{"compound": "Hf1 O6 Pb2 Sn1", "space_group": "Fm-3m, No. 225", "method": "PBEsol", "remark": "doubtful", "directional harmonic mean hole mass ⟨1/m_h*⟩⁻¹ [mₑ]": 0.776}
{"compound": "cubic strontium stannate", "space_group": "Pm-3m, No. 221", "system": "+2% uniaxial strain along [001]", "method": "PBE", "E_strained − E_unstrained [meV per atom]": 3.721, "applied uniaxial stress (σ > 0 for tension) [GPa]": 4.403}
{"compound": "As2 In3 P1", "space_group": "P63mc, No. 186", "method": "revPBE", "remark": "doubtful: it includes the strain energy of another functional's geometry", "formation energy per atom [eV per atom]": -0.2}
{"compound": "ilmenite-type ZnGeO3", "space_group": "R-3", "method": "PBE", "cell volume per atom [Å³ per atom]": 10}
{"compound": "AuAlOSe", "space_group": "P4/nmm", "method": "MACE-MPA-0 (machine-learned potential)", "cell volume per atom [Å³ per atom]": 17}
{"compound": "ordered PdGe0.5Si0.5", "space_group": "Pmn21, No. 31", "system": "-0.75% biaxial strain in the (001) plane", "method": "LDA", "cell volume per atom [Å³ per atom]": 15}
{"compound": "AlB2N2P", "space_group": "P3m1", "method": "PBE0", "calculated E_g (direct) [eV]": 3.039}
{"compound": "Au1 Cu3 Sb2 Sr1", "space_group": "R3m, No. 160", "method": "PBEsol", "DOS within ~0.2 eV of E_F [states/eV per atom]": 0.295}
{"compound": "Bi1 Sb1 Se2 Te1", "space_group": "R3m, No. 160", "system": "+1.5% biaxial strain in the (0001) plane", "method": "PET-OMat-S+D3(BJ) (machine-learned potential)", "cell volume per atom [Å³ per atom]": 29}
{"compound": "Br3 Cs1 Cu2", "space_group": "Cmcm, No. 63", "method": "r2SCAN", "longest Cs bond length in the first coordination shell [Å]": 3.842}
{"compound": "Lu1 Nb1 Se4", "space_group": "P-6m2, No. 187", "system": "-0.5% biaxial strain in the (0001) plane", "method": "PBE+rVV10L", "DOS within ~0.2 eV of E_F [states/eV per atom]": 1.038}
{"compound": "Bi1 O8 Sc2 Ta1", "space_group": "I-4, No. 82", "system": "on the lattice of Sc2TaNbO8", "method": "PBEsol", "directional harmonic mean hole mass ⟨1/m_h*⟩⁻¹ [mₑ]": 1.524}
{"compound": "W2Si3Ge", "space_group": "Amm2", "system": "+0.8% biaxial strain in the (001) plane", "method": "LDA", "DOS within ~0.2 eV of E_F [states/eV per atom]": 0.114}
{"compound": "high quartz (silicon dioxide)", "system": "+1% uniaxial strain along [0001], other dimensions held", "method": "r2SCAN", "m_e* [mₑ]": 0.52, "lab value": "SiO2 (amorphous): electron mass = 0.5 m_e (film, tunnelling effective mass, thermally grown thin oxide, Fowler-Nordheim tunnelling)"}
{"compound": "C2 Co3 Cu3 Mg2", "space_group": "P-4m2, No. 115", "method": "LDA", "DOS within ~0.2 eV of E_F [states/eV per atom]": 0.590}
{"compound": "NiSi2 (nickel disilicide)", "space_group": "Fm-3m, No. 225", "system": "+3.6% shear strain between [001] and [110]", "method": "PBEsol", "min. optical phonon freq. at Γ (imag. as negative) [cm⁻¹]": 295.4}
{"compound": "Ge2 Nb1 Ti1", "space_group": "Cmmm, No. 65", "system": "at 7.5 GPa", "method": "r2SCAN", "a [Å]": 3.601, "lattice constant b [Å]": 4.621, "c [Å]": 7.506, "calculated density [g cm⁻³]": 7.607, "average nearest-neighbor distance [Å]": 2.580, "shortest Ti nearest-neighbour distance [Å]": 2.560}
{"compound": "Bi2 Mg2 Yb1", "space_group": "P-3m1, No. 164", "system": "-2.4% biaxial strain in the (0001) plane", "method": "PBE", "remark": "4f levels left out", "calculated band gap [eV]": 0.5, "lab value": "unstrained Bi2 Mg2 Yb1 (P-3m1): band gap = 0.3 eV (powder, thermal gap from Arrhenius fit of intrinsic resistivity)"}
{"compound": "ordered Sn0.5Si0.5O2", "space_group": "Cc, No. 9", "system": "-1.2% uniaxial strain along [010]", "method": "r2SCAN", "a [Å]": 9.689, "lattice constant b [Å]": 4.971, "c [Å]": 8.895, "calculated density [g cm⁻³]": 3.617, "average nearest-neighbor distance [Å]": 1.669, "shortest Si nearest-neighbour distance [Å]": 1.605}
{"compound": "As2 Sc2 Se2 Zr1", "space_group": "Pmmm, No. 47", "method": "PBE", "DOS within ~0.2 eV of E_F [states/eV per atom]": 0.376}
{"compound": "H1 Se1 Y1", "space_group": "P-6m2, No. 187", "system": "+0.5% biaxial strain in the (0001) plane", "method": "PBE", "directional harmonic mean hole mass ⟨1/m_h*⟩⁻¹ [mₑ]": 0.214, "E_strained − E_unstrained [meV per atom]": 0.487, "direction-averaged in-plane stress σ_ip (positive for tension) [GPa]": 0.993}
{"compound": "As1 Ga2 N1", "space_group": "Cm, No. 8", "system": "-0.5% biaxial strain in the (001) plane", "method": "MACE-MPA-0 (machine-learned potential)", "E_strained − E_unstrained [meV per atom]": 0.251, "direction-averaged in-plane stress σ_ip (positive for tension) [GPa]": -0.468}
{"compound": "Cs2 I3 Rb1", "space_group": "I4/mmm, No. 139", "method": "r2SCAN+D3(BJ)", "directional harmonic mean hole mass ⟨1/m_h*⟩⁻¹ [mₑ]": 1.242}
{"compound": "B2 N1 P1", "space_group": "P-3m1, No. 164", "method": "PBEsol", "DOS within ~0.2 eV of E_F [states/eV per atom]": 0.285, "⟨v_F⟩ [10⁵ m/s]": 9.759}
{"compound": "Ag3 Ta1", "space_group": "Pm-3m, No. 221", "system": "on the lattice of TaRu3", "method": "PBEsol", "average nearest-neighbor distance [Å]": 2.726, "mean Ag-site bond distance (CN = 12) [Å]": 2.726}
{"compound": "wurtzite cadmium telluride", "method": "r2SCAN+SOC", "G_VRH [GPa]": 13.57, "Young's modulus E in the Hill approximation [GPa]": 36.56, "elastic stiffness coefficient c11 [GPa]": 58.87, "elastic stiffness coefficient c12 [GPa]": 32.93, "elastic stiffness coefficient c13 [GPa]": 26.56, "elastic stiffness coefficient c33 [GPa]": 69.05, "lab value": "CdTe (F-43m): shear modulus = 13.9 GPa (polycrystal), Young's modulus = 35.9 GPa (ceramic, 298 K, hot pressed)"}
{"compound": "Mo1 Re1 S2 Se2", "space_group": "P3m1, No. 156", "method": "r2SCAN+rVV10", "cell volume per atom [Å³ per atom]": 19}
{"compound": "Fe1 S8 V4", "space_group": "F-43m, No. 216", "method": "SCAN", "total magnetic moment per atom [μB per atom]": 0.8}
{"compound": "CuSbF2Br2", "space_group": "Pmn21", "method": "PBE+D3(BJ)", "remark": "doubtful", "directional harmonic mean hole mass ⟨1/m_h*⟩⁻¹ [mₑ]": 2.081}
{"compound": "Co4 Nb1 W1", "space_group": "P-6m2, No. 187", "method": "r2SCAN", "cell volume per atom [Å³ per atom]": 12}
{"compound": "B2 Te5", "space_group": "I4/m, No. 87", "method": "PBEsol", "remark": "doubtful", "static dielectric constant κ": 24}
{"compound": "Mg2GeO2Se2", "space_group": "Cm", "system": "-3% uniaxial strain along [010]", "method": "PET-OMAD-S (machine-learned potential)", "cell volume per atom [Å³ per atom]": 19}